Computed values

With GAM, we obtain for Cd substituting for Nb (site 2 of 2) in NbPt3 (space group P21/m) (1 in 8) a substitution energy of 1.46 eV. Calculations on Hf3TiS3Se5 (space group No. 6) with r²SCAN+D3(BJ) yield an atomic volume of 23.4 Å³/atom. With r²SCAN+rVV10, we obtain for Re(Mn) in Ruddlesden-Popper Sr3Mn2O7 (1 in 8) (remark: not the ground state) a net spin magnetic moment per cell of 22 μ_B and a largest single-site spin moment (m_max) of 2.919 μ_B. Calculations on Se(Te) (site 2 of 2) in RhPd3Te6 (space group No. 146) (1 in 18) with HSE06 yield a substitution energy of 0.19 eV. With r²SCAN, we obtain for MoNi3(001) (space group No. 59) (4.4 Å film) a γ_surf of 2.29 J/m2. Calculations on ZrVSe4 (space group No. 4) with PBEsol yield a D(E) averaged from about 0.4 eV below to about 0.4 eV above EF of 0.412 states/eV per atom, a spin polarisation in the vicinity of the Fermi level of 65.39 % and a largest single-site spin moment (m_max) of 1.143 μ_B. Calculations on UCo (space group No. 199) with HISS yield a calculated VBM–CBM gap of 0.38 eV. Calculations on AgGaS2(010) (space group No. 33) (4.0 Å film) with HSE06 yield a calculated minimum vertical band gap of 3.556 eV. Experiment gives AgGaS2 (Pna21) a band gap of 2.7 eV (nanostructure, 295 K, optical absorption). Calculations on Y2Zn2Al(100) (space group No. 127) (6.9 Å film) with r²SCAN+rVV10 yield a work function φ of 2.98 eV. With WC, we obtain for Co(Rh)× in CaRhCoP2 (space group No. 119) (25-atom cell, from the pure elements) (remark: doubtful: it includes the strain energy of another functional's geometry) a formation energy E_f of 0.15 eV. With LDA, we obtain for CaPb(110) (space group No. 123) (20.1 Å film) (remark: doubtful: it includes the strain energy of another functional's geometry) a γ_surf of 0.62 J/m2. Calculations on P(Mg) in wolframite-type MgMoO4 (1 in 4) with optPBE-vdW yield a net spin magnetic moment per cell of 3 μ_B and a largest single-site spin moment (m_max) of 1.457 μ_B. With r²SCAN, we obtain for Ta5Co(010) (space group No. 65) (6.6 Å film) an average nearest-neighbor distance ⟨dNN⟩ of 2.654 Å, a film thickness measured between the outermost atomic centers of 4.445 Å and a min. internuclear distance of 2.553 Å. With LDA (VWN), we obtain for a nanosheet of MnTe2 (space group No. 164) (3 layers) a calculated VBM–CBM gap of 0.00 eV. Calculations on a neutral I vacancy (6-fold site) in CsLiI2 (space group P4/nmm) (64-atom cell) with PBEsol yield a net spin magnetic moment per cell of 1 μ_B and a largest single-site spin moment (m_max) of 0.111 μ_B. With HISS, we obtain for Ba2AgB2O6 (space group C2/m) a D(E) averaged from about 0.4 eV below to about 0.4 eV above EF of 0.094 states/eV per atom. Calculations on a nanosheet of HfSn2PtSe8 (space group No. 8) (2 layers) with rev-vdW-DF2 yield an electron affinity of 5.34 eV. With MS0, we obtain for the (111) surface of Ca2Rh (space group Fm-3m) (7.9 Å film) (remark: doubtful: it includes the strain energy of another functional's geometry) a γ_surf of 0.54 J/m2. Calculations on Hf2CN4(10-11) (space group No. 164) (14.2 Å film) with HISS+SOC yield a calculated minimum vertical band gap of 4.418 eV. With LDA, we obtain for Sr2SiGeS6 (space group Fm-3m) an atomic volume of 20.6 Å³/atom. Calculations on Y8C4Bi(110) (space group No. 12) (3.5 Å film) with r²SCAN yield a D(E) averaged from about 0.2 eV below to about 0.2 eV above EF of 0.686 states/eV per atom. With PBEsol+D3(BJ), we obtain for Ge substituting for Al (site 2 of 4) in Al2TeSe (space group P3m1) (1 in 16) (remark: doubtful: the moment doesn't fit the electron count, so bands are partly filled on this k-mesh) a net spin magnetic moment per cell of 0.556 μ_B and a largest single-site spin moment (m_max) of 0.073 μ_B. With PBEsol, we obtain for Zn(Mn) in Ca2MnSbO6 (space group No. 11) (1 in 4) (remark: not the ground state) a substitution energy of 0.57 eV. With HSE06, we obtain for V(Sn)× in Ca3AuSn3Ge2 (space group No. 157) (27-atom cell, from the pure elements) (remark: doubtful: it includes the strain energy of another functional's geometry) a formation energy E_f of 0.33 eV. With r²SCAN, we obtain for Cd substituting for Mg in MgWPt2 (space group P4/mmm) (1 in 8) a lattice parameter a of 2.806 Å, a lattice parameter c of 7.901 Å, a mean dopant–neighbour distance over the 12 closest atoms of 2.844 Å and a change in cell volume per atom of 0.630 %. With HSE06, we obtain for V(Sr)× (next to 3 Ag and 2 Pd) in Sr7Pd2Ag2 (space group No. 44) (33-atom cell, from the pure elements) (remark: doubtful: it includes the strain energy of another functional's geometry) a formation energy E_f of 1.08 eV. Calculations on Ti3Ni3GeSi2 (space group No. 189) with PBEsol yield a bulk modulus K of 182 GPa. With PBEsol, we obtain for HoAu2Si2(100) (space group No. 139) (8.5 Å film) a γ_surf of 1.26 J/m2. With r²SCAN+rVV10, we obtain for MnIr3(111) (space group No. 221) (4.4 Å film) a D(E) averaged from about 0.2 eV below to about 0.2 eV above EF of 0.773 states/eV per atom, a spin polarisation in the vicinity of the Fermi level of 34.49 % and a largest single-site spin moment (m_max) of 4.112 μ_B. With HISS, we obtain for MgC2(110) (space group No. 136) (13.9 Å film) an electron affinity of 3.54 eV. Calculations on Pb(In) in NbIn (space group No. 139) (1 in 12) with HSE06 (remark: doubtful: the cells may differ in a second way, such as a distortion that only some of them made, so their differences needn't come from the stated change) yield a D(E) averaged from about 0.4 eV below to about 0.4 eV above EF of 0.422 states/eV per atom. Calculations on Y4AgIn(110) (space group No. 123) (10.0 Å film) with HSE06 (remark: doubtful: it includes the strain energy of another functional's geometry) yield a γ_surf of 0.92 J/m2.